crystal	space group	observed	theory	formation energy [eV per atom]
La2AlGe2	C2/c, monoclinic	-	r2SCAN+rVV10	-0.82
orthorhombic SrPbO3	-	formation enthalpy = -949.4 kJ/mol (powder, 298.15 K, isoperibol solution calorimetry in 6M HCl)	r²SCAN	-1.93
Hf2PSe2	R-3m	-	r2SCAN+D4	-1.50
Ag16In15NbTe24Se8	P1	-	r2SCAN+rVV10	-0.34
PdAl	R-3	PdAl (phase not stated): formation enthalpy = -39 kcal/mol, or -0.846 eV/atom (298 K)	r2SCAN+rVV10	-0.91
CoPt3O6	Cmmm, orthorhombic	-	r2SCAN+U	-0.87
GdRhZn	Pnma, orthorhombic	-	r2SCAN+rVV10	-0.70
CdNiAlO4	C2/c, monoclinic	-	r²SCAN	-1.91
In6IrO12	R-3	-	r2SCAN+rVV10	-1.65
Zn2OS	I-42d, tetragonal	-	r2SCAN+rVV10	-1.26
Ca3Pd2Al9	Immm, orthorhombic	-	r2SCAN+rVV10	-0.49
Y6SbS4	Cmcm	-	r²SCAN	-1.91
Ca3Al2O6	R-3, rhombohedral	Ca3Al2O6 (amorphous): formation enthalpy = -3.34 eV/atom (298 K, glass)	HSE	-3.04
CoIr3	P63/mmc	-	r²SCAN	0.05
Cu16AlB15Se32	I-4, tetragonal	-	r2SCANh	-0.26
Sc2FeAl8	P4/mmm, tetragonal	-	r²SCAN	-0.41
Mg3Pt	P63cm, hexagonal	formation enthalpy = -0.5586 eV/atom (powder, 298 K, solution calorimetry)	r²SCAN	-0.62
PrMg5	P6/mmm, hexagonal	-	r²SCAN	-0.06
SrO3	Aea2, orthorhombic	-	r²SCAN	-1.51
PbZrF6	Cmme, orthorhombic	-	r²SCAN	-3.53
Ca3Ni2Ge3	Cmcm, orthorhombic	-	GGA-PBEsol	-0.60
Sc6Se2S3	C2/m, monoclinic	-	GGA-PBEsol	-1.72
Ag2HgSiSe4	I-42m	-	r²SCAN	-0.32
Dy4Cu3Sb8	I-42m, tetragonal	-	r²SCAN	-0.74
ScPd2Pb	Fm-3m	-	r²SCAN	-0.69
monoclinic Gd2MoO6	-	-	r²SCAN	-3.15
HfMoN	P4/nmm, tetragonal	-	r2SCAN+rVV10	-1.33
LuZnFeO4	R3m, rhombohedral	-	r2SCAN+U	-2.48
Cu2GeTeS2	Cc	-	HSE	-0.35
Zr4BC3	Pm-3m, cubic	-	r²SCAN	-0.84
AsO2	Pnma, orthorhombic	As2O4 (phase not stated): formation enthalpy = -734.3 kJ/mol (298 K)	r2SCAN+rVV10	-1.24
Sr2CeTaO6	C2/m	-	r2SCAN+rVV10	-3.41